{"compound": "AgAl3As2Te2", "space_group": "P-4m2, no. 115", "system": "under biaxial strain of +1.6% in the (100) plane", "method": "PET-OMAD-S (machine-learned potential)", "volume [Å³ per atom]": 26.8}
{"compound": "gallium selenide (GaSe)", "space_group": "Pnnm, no. 58", "method": "GGA-PBEsol", "ε(0)": 12.7, "experiment": "GaSe (phase not stated): static permittivity 10.6 (in the basal plane)"}
{"compound": "HfGaS", "space_group": "P4/nmm, no. 129", "method": "HSE06", "DOS near EF (about ±0.2 eV) [states/eV per atom]": 0.245}
{"compound": "B20 ruthenium monosilicide", "system": "under biaxial strain of -3% in the (111) plane", "method": "HSE06", "remark": "doubtful", "theoretical lowest direct band-gap energy E_dir [eV]": 0.618, "experiment": "unstrained RuSi (P213): band gap 0.26 eV (electrical transport)"}
{"compound": "BaIn2O4", "space_group": "P2_1/m, no. 11", "method": "GGA-PBEsol", "formation energy from the elements [eV/atom]": -1.98}
{"compound": "KNa2P", "space_group": "Pmmn, no. 59", "system": "under biaxial strain of +1.5% in the (001) plane", "method": "r²SCAN", "lowest zone-center optical phonon frequency (negative if imaginary) [cm^-1]": 52.64}
{"compound": "LiIrSe2", "space_group": "P-3m1, no. 164", "method": "MACE-MPA-0 (machine-learned potential)", "lowest zone-center optical phonon frequency (negative if imaginary) [cm^-1]": 136.9}
{"compound": "ZrTiNb2N2", "space_group": "Pm, no. 6", "method": "GGA-PBEsol", "formation energy from the elements [eV/atom]": -1.23}